Computed values

Q: What does SCAN give for ST12 Si?
A: The calculated bandgap is 1.46 eV.
When Si (diamond cubic, Fd-3m) is measured, the band gap is 1.17 eV (0 K, literature experimental gap versus temperature).

Q: What does MACE-MPA-0 (machine-learned potential) give for lautite (CuAsS)?
A: The ΔH<sub>f</sub> is -0.18 eV atom⁻¹.
Measurements on CuAsS (Pnma) find a formation enthalpy of -64.11 kJ/mol (298 K, EMF with Cu+ solid electrolyte).

Q: What does PBEsol give for the (110) surface of beta-Sn (I41/amd) (10.5 Å film) (remark: doubtful)?
A: The density of electronic states g(E) within roughly 0.2 eV on either side of the Fermi level is 0.551 states/eV per atom.

Task: estimate the HSE06 result for a nanosheet of 4H-SnSe<sub>2</sub> (P6<sub>3</sub>mc) (1 layer).
Answer: ionization potential 6.51 eV

Task: estimate the LDA result for V<sub>2</sub>MnFe (P4/mmm).
Answer: density of electronic states g(E) within roughly 0.2 eV on either side of the Fermi level 0.975 states/eV per atom, average Fermi velocity 2.425 10⁵ m/s, spin polarization P close to the Fermi level 34.58 % and highest spin magnetic moment among all atomic sites 0.422 Bohr magnetons

Q: What does LDA give for the point defect C<sub>N</sub> in Ga<sub>2</sub>NP (R3m) (1 in 7) (remark: doubtful: it includes the strain energy of another functional's geometry)?
A: The substitutional energy is 1.98 eV.

Task: estimate the PBE result for the (001) surface of CrMnAlSb (P21) (9.9 Å film).
Answer: total magnetic moment per atom 1.21 μ_B/atom

Task: estimate the r2SCAN result for the (100) surface of TaNb3N4 (Imm2) (4.4 Å film).
Answer: density of electronic states g(E) within roughly 0.2 eV on either side of the Fermi level 0.755 states/eV per atom

Q: What does optB88-vdW give for zinc-blende SiC?
A: The mean atomic volume is 10.5 A^3/atom.
Experiment gives it a volume of 10.35 Å³/atom (diffraction).

Q: What does PBEsol give for ScIn3O6 (R3)?
A: The mean atomic volume is 12.7 A^3/atom.

Task: estimate the r2SCAN result for the point defect In<sub>Mn</sub>[0] in LiMn<sub>2</sub>InTe<sub>4</sub> (I-42m) (32-atom cell) (remark: doubtful: the moment doesn't fit the electron count, so bands are partly filled on this k-mesh).
Answer: net magnetic moment of the simulation cell (spin only) 4.249 Bohr magnetons and highest spin magnetic moment among all atomic sites 4.327 Bohr magnetons

Task: estimate the BLYP result for alpha-quartz SiO2 (P3221) (remark: doubtful: it includes the strain energy of another functional's geometry).
Answer: ΔH<sub>f</sub> -2.84 eV atom⁻¹
When it is measured, the formation enthalpy is -910.9 kJ/mol (298 K, Kubaschewski thermochemical tables).

Q: What does revPBE give for Ca<sub>3</sub>BN<sub>3</sub> (P4/mmm)?
A: The calculated bandgap is 0.76 eV.

Q: What does PBE give for a (11-20)-oriented surface of GdAgS<sub>2</sub> (R3m) (4.4 Å film)?
A: The ionization potential is 4.74 eV.

Q: What does PBE give for the point defect P<sub>N</sub> (site 2 of 2) in Nb<sub>4</sub>CN<sub>2</sub> (I-4m2) (1 in 10)?
A: The density of electronic states g(E) within roughly 0.4 eV on either side of the Fermi level is 0.468 states/eV per atom.

Task: estimate the PET-OMat-S (machine-learned potential) result for TiRuO<sub>4</sub> (Cmmm).
Answer: mean atomic volume 10.8 A^3/atom

Q: What does PBE give for the point defect Cl<sub>O</sub> (6-fold site) in Na<sub>6</sub>MgO<sub>4</sub> (P6<sub>3</sub>mc) (1 in 16) (remark: doubtful)?
A: The net magnetic moment of the simulation cell (spin only) is 0.312 Bohr magnetons and the highest spin magnetic moment among all atomic sites is 0.003 Bohr magnetons.

Q: What does PBEsol give for the point defect Br<sub>i</sub>[0] in CsAlBr<sub>4</sub> (Pnma) (24-atom cell)?
A: The calculated maximum gap around the Fermi energy is 2.912 eV and the calculated energy of the lowest unoccupied state relative to the highest occupied state is 0.513 eV.

Q: What does HSE06@PBE give for a nanosheet of 6H-PbI<sub>2</sub> (1 layer)?
A: The calculated smallest valence-to-conduction band gap at the same k-point is 3.589 eV.
Measurements on PbI2 (R-3m) find a band gap of 2.98 eV (film, 1 layer, scanning tunnelling spectroscopy).

Q: What does WC give for a neutral Pt vacancy in PtCu4 (R-3m) (35-atom cell, Cu-rich) (remark: doubtful: it includes the strain energy of another functional's geometry)?
A: The defect formation energy is 1.09 eV.

Task: estimate the PBEsol result for AuZnP<sub>3</sub> (C2/m).
Answer: ΔH<sub>f</sub> -0.04 eV atom⁻¹

Q: What does AM05 give for a (001)-oriented surface of FeCo<sub>3</sub> (C2/c) (8.1 Å film)?
A: The density of electronic states g(E) within roughly 0.2 eV on either side of the Fermi level is 1.109 states/eV per atom, the spin polarization P close to the Fermi level is -59.24 % and the highest spin magnetic moment among all atomic sites is 2.704 Bohr magnetons.

Task: estimate the rev-vdW-DF2 result for a nanosheet of BAs (P6<sub>3</sub>/mmc) (4 layers) (remark: doubtful).
Answer: geometric thickness (center to center of the outermost atoms) 11.21 Å

Task: estimate the r2SCAN+D3(BJ)-ATM result for the point defect O<sub>i</sub>[0] in Bi<sub>2</sub>SO<sub>5</sub> (Aem2) (32-atom cell, from the pure elements) (remark: doubtful: it includes the strain energy of another functional's geometry).
Answer: defect formation energy 1.18 eV